## (110)-oriented SnTiS₄ surface in Imma, film thickness 7.5 Å
PET-MAD-S 1.6 (machine-learned potential) results
surface formation energy: 0.4 J m-2

## MoW₂Ta₂N₅ in P6̄m2, neutral V_Mo center, pure-element reservoirs, 40-atom supercell
DFT-HSE06 results
remark: doubtful: it includes the strain energy of another functional's geometry
energy of formation: -1.9 eV

## AgAl in P63/m, (0001) surface, 9.4 Å film
DFT (LDA) results
remark: doubtful: it includes the strain energy of another functional's geometry
surface formation energy: 0.9 J m-2

## PbI2 in P3m1, sheet, 2 layers
r2SCAN+rVV10 results
computed bandgap: 2.8 eV
measured: PbI2 (R-3m): band gap 2.98 eV (film, 1 layer, scanning tunnelling spectroscopy)

## In2STe2 in Imm2, (100) surface, 4.4 Å film
DFT-r2SCAN results
E_vac − E_CBM: 3.8 eV

## Pt₂IrBa₆ in R3̄, Ag_Ir center, 1 of 4 replaced
DFT-PBEsol results
mean density of states in a window of roughly ±0.4 eV centred on EF: 0.664 states/eV per atom

## Na3CoO2 in P42/mnm, (100) surface, 13.9 Å film
DFT-HSE06 results
largest local spin magnetic moment μ_spin: 1.874 μ_B

## Ba2Ag3Se2S2 in I4/mmm
SevenNet-l3i5 (machine-learned potential) results
cell volume per atom: 26 Å³ per atom

## (110)-oriented CuZr₂Hf surface in P4/mmm, film thickness 8.9 Å
r2SCAN+D3(BJ)-ATM+SOC results
work function φ: 3.9 eV

## MnSrSi, (100) film, ~10 Å thick, indexed on the ordered crystal's axes, outermost Sr replaced by Ba
HSE12 results
computed bandgap: 0.0 eV

## (001)-oriented Ni₄MgAs₂ surface in P4₂/mnm, film thickness 5.5 Å
DFT-r2SCAN results
surface formation energy: 1.5 J m-2

## (001)-oriented rocksalt yttrium monosulfide surface in Fm3̄m, film thickness 13.6 Å
mBEEF results
remark: doubtful: it includes the strain energy of another functional's geometry
surface formation energy: 0.5 J m-2